{"compound": "SiBiI", "space_group": "P3m1", "method": "rev-vdW-DF2", "formation enthalpy [eV/atom]": 0.11}
{"compound": "copper scandium oxide (CuScO2)", "space_group": "P-6m2", "method": "SevenNet-0 (machine-learned potential)", "volume per atom [Å^3/atom]": 12.7, "lab value": "CuScO2 (P63/mmc): volume 12.79 Å³/atom (300 K, diffraction)"}
{"compound": "YSc2In3N6", "space_group": "Cm", "method": "PET-OMat-S+D3(BJ) (machine-learned potential)", "remark": "without LO-TO splitting", "top zone-centre optical mode [cm^-1]": 597}
{"compound": "In5GaN6", "space_group": "Cm", "method": "DFT-PBEsol", "formation enthalpy [eV/atom]": -0.11}